DFT results

- rock-salt RbCl (space group Fm-3m): GGA-PBE cell volume per atom 38 A^3/atom; vs expt.: volume = 35.63 Å³/atom (diffraction)
- LiRhAl₂ (space group Fm-3m, no. 225), lattice parameters set to LiRhGa₂ values: GGA-PBE average nearest-neighbour interatomic distance 2.633 Å, ⟨d_NN⟩ (Al site, 8-fold coordination) 2.633 Å
- Mg₂AsCl (space group R3m, no. 160), -1.5% equibiaxial strain in (0001): PBE+D3 cell volume per atom 26 A^3/atom
- HfNb₃N₄ (space group R-3m, no. 166): PET-MAD-S 1.6 (machine-learned potential) lowest optical phonon frequency at Γ (imaginary shown as negative) -114.3 1/cm
- Mg₂SnGeO₆ (space group R3, no. 146): SevenNet-l3i5 (machine-learned potential) elastic tensor component C44 89.32 GPa, Voigt-Reuss-Hill Poisson ratio ν_VRH 0.270, aggregate compressional wave velocity V_P 7.477 km s⁻¹, speed of sound (shear waves, polycrystal) 4.194 km s⁻¹, Debye temperature Θ_D from the average sound velocity 630.0 K
- LaBiAl₂O₆ (space group R32, no. 155): PBE0@PBE computed band gap 4.6 eV
- Bi₂Te₂Se, free-standing 2D crystal, biaxial strain ε_∥ = +2.4%: r2SCAN+D3(BJ) electron effective mass m* 0.10 mₑ
- Pt₃Fe (space group Pm-3m, no. 221), lattice parameters set to Ni₃Fe values: GGA-PBE DOS near E_F (about ±0.2 eV) 1.076 states/eV per atom, Fermi-surface average of v_F 3.803 10⁵ m/s, spin polarization near the Fermi level -33.48 %, maximum local spin moment 2.440 μB; vs expt.: unstrained Pt3Fe (Cu3Au type, Pm-3m): ordered moment = 3.3 μB (for Fe, 0 K, saturation moment)